{"formula": "AsF4", "sg": "P1, No. 1", "xc": "DFT-LDA", "calculated min. direct gap [eV]": 5.002}
{"formula": "Hf4TiPt3", "sg": "Cmmm", "xc": "DFT (PBEsol)", "heat of formation [eV atom⁻¹]": -0.7}
{"formula": "LaZnGa", "sg": "Ima2", "xc": "rMS-RPBEl", "remark": "doubtful: it includes the strain energy of another functional's geometry", "total energy with respect to the Imm2 structure [meV per atom]": 6.47}
{"formula": "NiAuPd3Al", "sg": "P-6m2", "xc": "LAK", "remark": "doubtful: it includes the strain energy of another functional's geometry", "heat of formation [eV atom⁻¹]": -0.2}
{"formula": "iron palladium nitride FePdN2", "sg": "I-42d, No. 122", "xc": "RPA@r²SCAN", "heat of formation [eV atom⁻¹]": 0.5}
{"formula": "Ga2SeS", "sg": "Cm, No. 8", "case": "-2% uniaxial strain along [100]", "xc": "evGW@r²SCAN", "remark": "doubtful: the step to a band edge, which was taken from another method's bands, may not hold here", "calculated bandgap energy [eV]": 2.6}
{"formula": "Ir5Ni3 intermetallic", "sg": "I-4m2, No. 119", "case": "-0.8% biaxial strain in the (001) plane", "xc": "r²SCAN+rVV10", "DOS within ~0.2 eV of EF [states/eV per atom]": 1.509}
{"formula": "C14H8S6", "sg": "P21/c, No. 14", "case": "at 1 GPa", "xc": "r²SCAN+D3(BJ)", "longest center-to-vertex distance in the C coordination polyhedron [Å]": 1.436, "ΔV/V [%]": -6.215}
{"formula": "ErOCl", "sg": "P4/nmm", "measured": "ErOCl (R-3m): formation enthalpy -1003 kJ/mol (powder, 298 K, oxide melt drop solution calorimetry)", "xc": "SevenNet-l3i5 (machine-learned potential)", "heat of formation [eV atom⁻¹]": -3.1}
{"formula": "Na2CuSbS4", "sg": "I-42m, No. 121", "xc": "PET-MAD-S 1.6 (machine-learned potential)", "lowest optical phonon frequency at Γ (imaginary shown as negative) [cm^-1]": 75.05}
{"formula": "iron copper germanide Fe2Cu3Ge", "sg": "P63/mmc, No. 194", "xc": "SevenNet-l3i5 (machine-learned potential)", "heat of formation [eV atom⁻¹]": 0.1}
{"formula": "Nb2C (diniobium carbide)", "sg": "P-3m1, No. 164", "case": "+3.6% shear strain between [1-100] and [11-20]", "xc": "BLYP", "DOS within ~0.2 eV of EF [states/eV per atom]": 0.493, "average band velocity magnitude at EF [10⁵ m/s]": 2.841}
{"formula": "Zr2PdSi2", "sg": "Immm", "case": "at 3 GPa", "xc": "r2SCAN meta-GGA", "cell volume per atom [Å³/atom]": 17}
{"formula": "Ca2Pt2Zn intermetallic", "sg": "Immm, No. 71", "xc": "PET-OMat-S (machine-learned potential)", "arithmetic mean of the Voigt and Reuss shear moduli [GPa]": 33.08, "E_Hill [GPa]": 86.97, "νH": 0.315, "aggregate compressional wave velocity VP [km/s]": 3.842, "isotropic aggregate VS [km/s]": 1.998, "Debye temperature from elastic constants [K]": 239.5}
{"formula": "ScPt6Ag intermetallic", "sg": "P4/mmm, No. 123", "xc": "DFT (PBEsol)", "C33 [GPa]": 322.8, "C44 [GPa]": 107.1, "νH": 0.330, "aggregate compressional wave velocity VP [km/s]": 4.428, "isotropic aggregate VS [km/s]": 2.231, "Debye temperature from elastic constants [K]": 299.4}
{"formula": "MnCu4ZnAlGa", "sg": "P4/mmm, No. 123", "case": "on the lattice of MnCu4ZnInGa", "xc": "TM", "magnetic moment per atom [μ_B/atom]": 0.4}
{"formula": "SrAgAl3Ga3", "sg": "P4mm", "case": "-1.5% biaxial strain in the (100) plane", "xc": "HSE06 hybrid DFT", "DOS within ~0.2 eV of EF [states/eV per atom]": 0.234, "strain energy Es [meV per atom]": 3.251, "mean in-plane stress (negative in compression) [GPa]": -1.748}
{"formula": "isoferroplatinum (FePt3)", "case": "+1.6% uniaxial strain along [111], other dimensions held", "measured": "unstrained Fe0.25Pt0.75 (alloy, Fm-3m): saturation moment per atom 0.94 μB (4.2 K, magnetization)", "xc": "mBEEF", "remark": "not the ground state", "magnetic moment per atom [μ_B/atom]": 1.1}
{"formula": "Nb6MoPd intermetallic", "sg": "Cmmm, No. 65", "case": "at 12 GPa", "xc": "r2SCAN meta-GGA", "calculated bandgap energy [eV]": 0.0}
{"formula": "Pd2AuSn intermetallic", "sg": "Pmmm, No. 47", "xc": "TPSS", "remark": "doubtful: it includes the strain energy of another functional's geometry", "heat of formation [eV atom⁻¹]": -0.4}
{"formula": "copper tantalum fluoride CuTaF6", "sg": "P42/mcm, No. 132", "xc": "r2SCAN meta-GGA", "arithmetic mean of the Voigt and Reuss shear moduli [GPa]": 10.73, "E_Hill [GPa]": 30.18, "C11 [GPa]": 85.53, "C12 [GPa]": 43.59, "C13 [GPa]": 39.60}
{"formula": "Fe2In3", "sg": "P-3m1", "xc": "MACE-MPA-0 (machine-learned potential)", "remark": "without LO-TO splitting", "highest-frequency Γ mode without LO–TO splitting [cm^-1]": 207}
{"formula": "In3Al2P2N2As", "sg": "Pm, No. 6", "case": "+3% uniaxial strain along [001]", "xc": "SG4", "cell volume per atom [Å³/atom]": 19}
{"formula": "HfZrZn2Ga4 intermetallic", "sg": "I4/mmm, No. 139", "case": "+0.5% biaxial strain in the (110) plane", "xc": "PET-OMat-S (machine-learned potential)", "cell volume per atom [Å³/atom]": 17}